When LiCoSbO4 [Imma, orthorhombic] is calculated with Boltzmann equation in r2SCAN, the share of the lattice thermal conductivity that is tunnelling between modes at 300 K by the Boltzmann equation in r2SCAN is 2.93 % and the mean width of the phonons, as a share of their frequency, in r2SCAN at 300 K is 1.4 %.

We ran Boltzmann equation in r2SCAN on Na2SrO2 [P-3m1] and found that its share of the lattice thermal conductivity that is tunnelling between modes at 300 K by the Boltzmann equation in r2SCAN is 4.86 %, its ratio of the best direction's lattice thermal conductivity to the worst's at 300 K by the Boltzmann equation in r2SCAN is 1.42, its lattice thermal conductivity in its worst direction at 300 K by the Boltzmann equation in r2SCAN is 3.96 W/(m K), its mean width of the phonons, as a share of their frequency, at 300 K by the Boltzmann equation in r2SCAN is 3.68 % and its mean lattice thermal conductivity in r2SCAN at 300 K is 5.06 W/(m K).

We ran Boltzmann equation in r2SCAN on La2GeH2 [I4/mmm, tetragonal] and found that its share of the lattice thermal conductivity that is tunnelling between modes at 300 K by the Boltzmann equation in r2SCAN is 2.91 % and its mean width of the phonons, as a share of their frequency, at 300 K by the Boltzmann equation in r2SCAN is 2.36 %.

We ran Boltzmann equation in r2SCAN on Mg7SiN6 [Ibam, orthorhombic] and found that its share of the lattice thermal conductivity that is tunnelling between modes at 300 K by the Boltzmann equation in r2SCAN is 10.67 %, its ratio of the best direction's lattice thermal conductivity to the worst's at 300 K by the Boltzmann equation in r2SCAN is 1.22, its lattice thermal conductivity in r2SCAN at 300 K in the worst direction is 7.30 W/(m K), its mean width of the phonons, as a share of their frequency, at 300 K by the Boltzmann equation in r2SCAN is 1.89 % and its mean lattice thermal conductivity at 300 K by the Boltzmann equation in r2SCAN is 8.35 W/(m K).

We ran Boltzmann equation in r2SCAN on LaCrTeO6 [P-31c, trigonal] and found that its share of the lattice thermal conductivity that is tunnelling between modes at 300 K by the Boltzmann equation in r2SCAN is 3.70 % and its mean width of the phonons, as a share of their frequency, at 300 K by the Boltzmann equation in r2SCAN is 0.95 %.

We ran Boltzmann equation in r2SCAN on Al10Si2O19 [Pm, monoclinic] and found that its share of the lattice thermal conductivity that is tunnelling between modes at 300 K by the Boltzmann equation in r2SCAN is 3.73 %, its ratio of the best direction's lattice thermal conductivity to the worst's at 300 K by the Boltzmann equation in r2SCAN is 5.14, its lattice thermal conductivity in its worst direction at 300 K by the Boltzmann equation in r2SCAN is 6.90 W/(m K), its mean width of the phonons, as a share of their frequency, at 300 K by the Boltzmann equation in r2SCAN is 0.84 % and its mean lattice thermal conductivity in r2SCAN at 300 K is 16.88 W/(m K).

When Al2AsP [P-4m2] is calculated with Boltzmann equation in r2SCAN, the share of the lattice thermal conductivity that is tunnelling between modes at 300 K by the Boltzmann equation in r2SCAN is 0.06 %, the ratio of the best direction's lattice thermal conductivity to the worst's at 300 K by the Boltzmann equation in r2SCAN is 1.28, the lattice thermal conductivity in its worst direction at 300 K by the Boltzmann equation in r2SCAN is 54.16 W/(m K), the mean width of the phonons, as a share of their frequency, at 300 K by the Boltzmann equation in r2SCAN is 0.34 %, the mean lattice thermal conductivity at 300 K by the Boltzmann equation in r2SCAN is 64.38 W/(m K) and the mean lattice thermal conductivity in r2SCAN at 300 K in grains of 20 nm is 8.21 W/(m K).

We ran Boltzmann equation in r2SCAN on ZnWO4 [P2/c] and found that its share of the lattice thermal conductivity that is tunnelling between modes at 300 K by the Boltzmann equation in r2SCAN is 8.38 %, its ratio of the best direction's lattice thermal conductivity to the worst's at 300 K by the Boltzmann equation in r2SCAN is 2.47, its lattice thermal conductivity in its worst direction at 300 K by the Boltzmann equation in r2SCAN is 2.60 W/(m K), its mean width of the phonons, as a share of their frequency, at 300 K by the Boltzmann equation in r2SCAN is 2.50 % and its mean lattice thermal conductivity at 300 K by the Boltzmann equation in r2SCAN is 4.38 W/(m K). Experiment gives it a thermal conductivity of 3.17 W/(m K) (along b, 300 K, steady-state longitudinal heat flow).

We ran Boltzmann equation in r2SCAN on skutterudite Rh2Ge3S3 and found that its share of the lattice thermal conductivity that is tunnelling between modes at 300 K by the Boltzmann equation in r2SCAN is 2.00 %, its ratio of the best direction's lattice thermal conductivity to the worst's at 300 K by the Boltzmann equation in r2SCAN is 1.02, its lattice thermal conductivity in its worst direction at 300 K by the Boltzmann equation in r2SCAN is 12.36 W/(m K), its mean width of the phonons, as a share of their frequency, at 300 K by the Boltzmann equation in r2SCAN is 0.60 % and its mean lattice thermal conductivity at 300 K by the Boltzmann equation in r2SCAN is 12.46 W/(m K).

When cubic BaF2 [Fm-3m, cubic] is calculated with Boltzmann equation in r2SCAN, the share of the lattice thermal conductivity that is tunnelling between modes at 300 K by the Boltzmann equation in r2SCAN is 1.50 %, the ratio of the best direction's lattice thermal conductivity to the worst's at 300 K by the Boltzmann equation in r2SCAN is 1.00, the lattice thermal conductivity in its worst direction at 300 K by the Boltzmann equation in r2SCAN is 7.96 W/(m K), the mean width of the phonons, as a share of their frequency, at 300 K by the Boltzmann equation in r2SCAN is 2.63 % and the mean lattice thermal conductivity in r2SCAN at 300 K is 7.96 W/(m K). Measurements on BaF2 (Fm-3m) find a thermal conductivity of 11.7 W/(m K) (cubic, 286 K).

We ran Boltzmann equation in r2SCAN on Hf3SnO8 [P2, monoclinic] and found that its share of the lattice thermal conductivity that is tunnelling between modes at 300 K by the Boltzmann equation in r2SCAN is 3.00 %, its ratio of the best direction's lattice thermal conductivity to the worst's at 300 K by the Boltzmann equation in r2SCAN is 1.55, its lattice thermal conductivity in its worst direction at 300 K by the Boltzmann equation in r2SCAN is 8.49 W/(m K), its mean width of the phonons, as a share of their frequency, in r2SCAN at 300 K is 1.3 % and its mean lattice thermal conductivity in r2SCAN at 300 K is 11.41 W/(m K).

We ran Boltzmann equation in r2SCAN on Zn2SnSiAs4 [I-4] and found that its share of the lattice thermal conductivity that is tunnelling between modes at 300 K by the Boltzmann equation in r2SCAN is 0.60 %, its ratio of the best direction's lattice thermal conductivity to the worst's at 300 K by the Boltzmann equation in r2SCAN is 1.03, its lattice thermal conductivity in its worst direction at 300 K by the Boltzmann equation in r2SCAN is 14.60 W/(m K), its mean width of the phonons, as a share of their frequency, at 300 K by the Boltzmann equation in r2SCAN is 0.63 % and its mean lattice thermal conductivity in r2SCAN at 300 K is 14.9 W/(m K).

When inverse perovskite Ba3GeO [Pnma, orthorhombic] is calculated with Boltzmann equation in r2SCAN+rVV10, the share of the lattice thermal conductivity that is tunnelling between modes at 300 K by the Boltzmann equation in r2SCAN is 19.82 %, the ratio of the best direction's lattice thermal conductivity to the worst's at 300 K by the Boltzmann equation in r2SCAN is 1.09, the lattice thermal conductivity in its worst direction at 300 K by the Boltzmann equation in r2SCAN is 1.15 W/(m K), the mean width of the phonons, as a share of their frequency, at 300 K by the Boltzmann equation in r2SCAN is 5.28 %, the mean lattice thermal conductivity at 300 K by the Boltzmann equation in r2SCAN is 1.20 W/(m K) and the mean lattice thermal conductivity in r2SCAN with dispersion forces at 300 K in grains of 20 nm is 0.796 W/(m K). In experiments on Ba3GeO (Pnma), the thermal conductivity is 0.77 W/(m K) (polycrystal, 80.4% dense, 300 K, less the electrons' part, laser flash).

When CdRuO4 [P2/c, monoclinic] is calculated with Boltzmann equation in r2SCAN, the share of the lattice thermal conductivity that is tunnelling between modes at 300 K by the Boltzmann equation in r2SCAN is 16.73 % and the mean width of the phonons, as a share of their frequency, in r2SCAN at 300 K is 5.1 %.

When LiBa3Ti5Ta3O21 [Cmc21] is calculated with Boltzmann equation in r2SCAN, the share of the lattice thermal conductivity that is tunnelling between modes at 300 K by the Boltzmann equation in r2SCAN is 43.80 % and the mean width of the phonons, as a share of their frequency, at 300 K by the Boltzmann equation in r2SCAN is 4.10 %.

When HfZrO4 [P-4m2] is calculated with Boltzmann equation in r2SCAN, the share of the lattice thermal conductivity that is tunnelling between modes at 300 K by the Boltzmann equation in r2SCAN is 16.00 %, the ratio of the best direction's lattice thermal conductivity to the worst's at 300 K by the Boltzmann equation in r2SCAN is 1.31, the lattice thermal conductivity in r2SCAN at 300 K in the worst direction is 2.99 W/(m K), the mean width of the phonons, as a share of their frequency, at 300 K by the Boltzmann equation in r2SCAN is 7.00 % and the mean lattice thermal conductivity at 300 K by the Boltzmann equation in r2SCAN is 3.61 W/(m K).